{"formula": "cubic yttrium oxide", "sg": "Ia-3", "experimental value": "band gap = 5.6 eV (approximate)", "xc": "GGA-PBE", "calculated band gap [eV]": 4.28}
{"formula": "defect chalcopyrite HgAl2Te4", "xc": "HSE", "calculated band gap [eV]": 2.04}
{"formula": "In2Ga2SSe3", "sg": "P3m1", "case": "-2% isotropic strain within the (0001) plane", "xc": "SCAN", "calculated band gap [eV]": 1.36}
{"formula": "KBSe2", "sg": "Cm", "case": "at p = 5 GPa", "xc": "GGA-PBE", "calculated band gap [eV]": 0.00}
{"formula": "Ga5AlP6", "sg": "Cm", "xc": "HSE06@PBE", "calculated band gap [eV]": 2.32}
{"formula": "CoNi2Si6", "sg": "Immm", "xc": "GGA-PBE", "calculated band gap [eV]": 0.00}
{"formula": "Na3V6N11", "sg": "P4bm", "xc": "r2SCAN+D3(BJ)", "calculated band gap [eV]": 1.02}
{"formula": "cubic perovskite lead metastannate", "case": "at p = 3 GPa", "experimental value": "PbSnO3 (Fd-3m) at ambient pressure: band gap = 2.8 eV (powder, UV-vis diffuse reflectance)", "xc": "HSE", "calculated band gap [eV]": 2.98}
{"formula": "C5SnN8", "sg": "I-4", "xc": "PBE0@PBE", "calculated band gap [eV]": 2.82}
{"formula": "zinc-blende InSb", "sg": "F-43m", "experimental value": "band gap = 0.17 eV (zincblende, 300 K)", "xc": "revPBE", "calculated band gap [eV]": 0.00}
{"formula": "MoRu2IrO8", "sg": "Imm2", "case": "at p = 10 GPa", "xc": "revPBE", "calculated band gap [eV]": 0.00}
{"formula": "ordered Zr0.5Ti0.5O2", "sg": "I-4m2", "experimental value": "Zr0.5Ti0.5O2 (alloy, Pbcn): band gap = 3.65 eV (diffuse reflectance at room temperature)", "xc": "LDA", "calculated band gap [eV]": 2.22}